[DFT-PBEsol] TiGaH6 [R-3m, no. 166] (remark: doubtful): density = 4.059 g/cm³, lattice constant c = 12.94 Å
[DFT (r2SCAN)] BaCa3Ni6Cu2 [R3m, no. 160]: volume = 16.1 Å³/atom
[DFT (r2SCAN)] Y2TeO6 [I-42m, no. 121]: formation energy = -2.59 eV/atom
[DFT (r2SCAN)] MnCoZn2 [I4/mmm, no. 139], at 9 GPa: volume = 12.0 Å³/atom
[PET-OMat-S (machine-learned potential)] ZnNi5 [Cmmm, no. 65]: volume = 11.1 Å³/atom
[hybrid DFT (HSE06)] In2GaAs3 [P-4m2, no. 115]: formation energy = -0.37 eV/atom
[DFT (r2SCAN)] Ca2IrNi3P4 [P-4m2, no. 115], at 8 GPa: lattice constant a = 3.890 Å, lattice constant c = 9.223 Å, density = 6.811 g/cm³, mean distance to the nearest neighbour = 2.388 Å, shortest distance from P to its first shell of neighbours = 2.213 Å, longest distance from P to its first shell of neighbours = 2.344 Å
[SCAN+rVV10] TiAuZn2 [P4/mmm, no. 123]: volume = 15.1 Å³/atom
[DFT-PBEsol] SrMnInP [P4/nmm, no. 129]: lowest optical phonon at the zone centre (negative if imaginary) = -42.85 cm⁻¹
[hybrid DFT (HSE06)] Ba2AgCd4Al3 [P-4m2, no. 115], on the lattice of Ba2AgIn4Al3 (remark: doubtful): density of states within about 0.2 eV of the Fermi level = 0.509 states/eV per atom
[DFT (LDA)] Bi2SbS4 [Imma, no. 74] (remark: doubtful: it relaxed to a cell whose proportions differ from the given one's by over 8%; without LO-TO splitting): highest zone-center phonon frequency = 270 cm-1
[SevenNet-0 (machine-learned potential)] Na2Mo2O7 [P-1, no. 2] (remark: without LO-TO splitting): highest zone-center phonon frequency = 935 cm-1
[DFT (r2SCAN)] MnTcF6 [Fm-3m, no. 225], spins alternating (001) planes: largest spin moment on one atom = 4.581 μB, energy relative to the ferromagnetic start = -2.34 meV per Mn atom
[DFT (r2SCAN)] orthorhombic ZnGeN2 [Pna21], +1.5% uniaxial strain along [100]: longest distance from N to its first shell of neighbours = 2.055 Å, mean transverse strain = -0.366 %
[DFT-PBEsol] BiO2 [C2/c]: theoretical smallest direct gap = 1.248 eV; vs experimental value: band gap 2.0 eV (powder)
[DFT (r2SCAN)] Zr5Ru4In [P4/mmm, no. 123], -2.4% uniaxial strain along [100]: volume = 18.2 Å³/atom
[PET-OMat-S (machine-learned potential)] LiRhS2 [R-3m, no. 166] (remark: without LO-TO splitting): highest zone-center phonon frequency = 322 cm-1
[r2SCAN+rVV10] Hf2TaPtS8 [P3m1, no. 156]: volume = 20.8 Å³/atom
[MACE-MPA-0 (machine-learned potential)] LaZnSbS [R-3m, no. 166]: lowest optical phonon at the zone centre (negative if imaginary) = 32.98 cm⁻¹
[WC] Ta2CN [P-3m1, no. 164]: density of states within about 0.4 eV of the Fermi level = 0.346 states/eV per atom
[hybrid DFT (HSE06)] CsTlAg2Br4 [I222, no. 23]: formation energy = -1.00 eV/atom
[SevenNet-0 (machine-learned potential)] IrPt8 [I4/mmm, no. 139]: shear modulus (Hill average) = 46.44 GPa, Young's modulus (Hill average) = 131.1 GPa, elastic constant C11 = 322.9 GPa, elastic constant C12 = 183.7 GPa, elastic constant C13 = 233.3 GPa, elastic constant C33 = 277.5 GPa
[r2SCAN+rVV10] RuSe4 [C2/m, no. 12], +3% biaxial strain in the (001) plane: volume = 22.1 Å³/atom
[rev-vdW-DF2] UNI [P4/nmm, no. 129]: largest spin moment on one atom = 1.938 μB